Computed values

TM predicts that AgYPo2 [R-3m, #166] has a ΔHf of -0.60 eV per atom.
PBEsol gives GeSi2O6 [C222] (+1.6% biaxial strain in the (001) plane) a strain energy per atom of 2.451 meV/atom and an average of the two in-plane principal stresses (tension taken as positive) of 1.766 GPa.
r2SCAN gives CaLaMn4Ge4 [P4/mmm, #123] (remark: doubtful) a mean atomic volume of 19.8 Å³/atom.
LDA predicts that Ga4PAsSb2 [Amm2, #38] has a Hill shear modulus of 37.45 GPa, a Young's modulus (Voigt–Reuss–Hill average) of 94.79 GPa, a ν_VRH of 0.266, a Vickers hardness (empirical model) of 5.655 GPa, a speed of sound (longitudinal, polycrystalline) of 4.671 km s⁻¹ and a transverse sound velocity vt of the polycrystalline aggregate of 2.640 km s⁻¹.
PBEsol predicts that Mg2Ge2P3As [C2, #5] has a frequency of the lowest Γ-point optical mode (negative values denote imaginary frequencies) of 86.45 1/cm.
LDA (VWN) gives LaPtGa2 [Cmmm] a DOS within ~0.2 eV of EF of 0.576 states/eV per atom.
PBEsol+D3(BJ) gives HgSbAs [R3m, #160] a DOS within ~0.2 eV of EF of 0.246 states/eV per atom and an average Fermi velocity of 6.487 10⁵ m/s.
PBE0-1/3 predicts that Cs4Mg2Cd2Sb3As [Fmm2, #42] (under 2 GPa pressure) has a calculated lowest direct bandgap of 2.087 eV.
HSE06+D3(BJ) predicts that SbAs (antimony arsenide) [Pmma, #51] (Pmma ordering, 33% unlike pairs) has a calculated bandgap of 0.00 eV. In the lab, SbAs (R3m) shows a band gap of 0 eV (metallic, no gap).
SevenNet-l3i5 (machine-learned potential) predicts that Li5AgO4 [C2/m, #12] has a frequency of the lowest Γ-point optical mode (negative values denote imaginary frequencies) of 175.0 1/cm.
WC gives Ni5PbSi [P4/mmm] (on the lattice of Ni5GeSi) a DOS within ~0.2 eV of EF of 0.213 states/eV per atom.
PBEsol predicts that Ga7PAs2Sb4 [R3m, #160] has a ΔHf of -0.16 eV per atom.